DFT results

Within PW91, CsRbCd2F6 (Fm-3m) is found to have a mean electron effective mass of 0.41 electron masses.

monoclinic Al2GaN3 (Cm) (-0.5% (001) biaxial strain) was studied in DFT (PBE), where its hole mass (harmonic mean over directions) equals 0.656 m_e, its energy relative to the unstrained cell equals 0.680 meV/atom and its mean in-plane stress, positive in tension equals -1.878 GPa.

tetragonal Tl12NFBr8 (P4/m) (+3% shear deformation between [001] and [100]) was studied in SevenNet-l3i5 (machine-learned potential), where its energy relative to the unstrained cell equals 0.534 meV/atom and its shear stress equals 0.164 GPa.

β-Si3N4 (P63/m) (under an applied pressure of 10 GPa) was studied in GFN1-xTB (tight binding) (remark: without LO-TO splitting), where its highest zone-center phonon frequency equals 913 cm⁻¹. When Si3N4 (P63/m) at ambient pressure is measured, the highest zone-centre phonon is 1047 cm⁻¹ (Raman).

orthorhombic PdCoPAs (Pmm2) was studied in r2SCAN meta-GGA, where its volume equals 14.5 Å³ per atom.

Within GW (G₀W₀@PBE), cubic Ca3PCl3 (+3.6% shear deformation between [110] and [001]) is found to have a computed band gap of 3.32 eV.

hcp La (+0.8% (0001) biaxial strain) was studied in DFT (PBEsol) (remark: doubtful), where its mean Fermi velocity equals 3.724 10⁵ m/s.

FePt2Ni9 (P4/mmm) (+2% uniaxial strain along [001]) was studied in DFT (PBE), where its mean transverse strain equals -0.721 %.

tetragonal VLiF4 (I41md) was studied in DFT (PBEsol), where its formation energy equals -2.90 eV per atom.

Within DFT (PBEsol), orthorhombic Cd3SeTe2 (Imm2) (+0.75% (010) biaxial strain) is found to have a hole mass (harmonic mean over directions) of 0.139 m_e, an energy relative to the unstrained cell of 0.701 meV/atom and a mean in-plane stress, positive in tension of 0.538 GPa.

trigonal MnPbSr2O6 (P-3m1) was studied in DFT (PBEsol) (remark: not the ground state), where its net magnetic moment equals 0.30 μB per atom.

orthorhombic ZnCdSSe (Pmm2) was studied in Stillinger-Weber (force field), where its volume equals 23.7 Å³ per atom.